Computed values

We ran PBEsol on the (110) surface of fluorite-type SrCl2 in Fm-3m (17.1 Å film) and found that its surface energy per unit area is 0.3 J/m². When M'-yttrium tantalate in P2/c is calculated with PW91, the calculated E<sub>g</sub> is 4.0 eV. Experimentally, YTaO4 (P2/c) has a band gap of 5.1 eV (powder, absorption edge and luminescence excitation). We ran PBE on the (010) surface of Hg2SSe in Cm (8.5 Å film) and found that its E<sub>vac</sub> − E<sub>VBM</sub> is 5.5 eV. We ran PBEsol on Sr<sub>5</sub>Sb<sub>2</sub>PO<sub>12</sub> in P-1 and found that its density of states within about 0.4 eV of the Fermi energy is 0.094 states/eV per atom. We ran PBEsol on the (11-20) surface of Zn4SSeTe2 in P3m1 (8.2 Å film) and found that its electron affinity is 3.5 eV. When a (11-20) slab of magnesium silicon arsenide (MgSiAs<sub>2</sub>) (film thickness ~10 Å, plane indexed on the ordered lattice, P replacing the outermost As atoms) is calculated with PBEsol, the average nearest-neighbour interatomic distance is 2.339 angstrom, the thickness d from the bottommost to the topmost atom is 8.850 angstrom and the nearest-neighbor distance between a substituted site and the rest of the film is 2.115 angstrom. When an isolated sheet of ordered W<sub>0.5</sub>Mo<sub>0.5</sub>S<sub>2</sub> is calculated with r²SCAN, the electron affinity is 4.0 eV. When an isolated sheet of indium monosulfide (InS) in C2/m (3-layer slab) is calculated with r²SCAN+D4, the E<sub>vac</sub> − E<sub>VBM</sub> is 6.0 eV.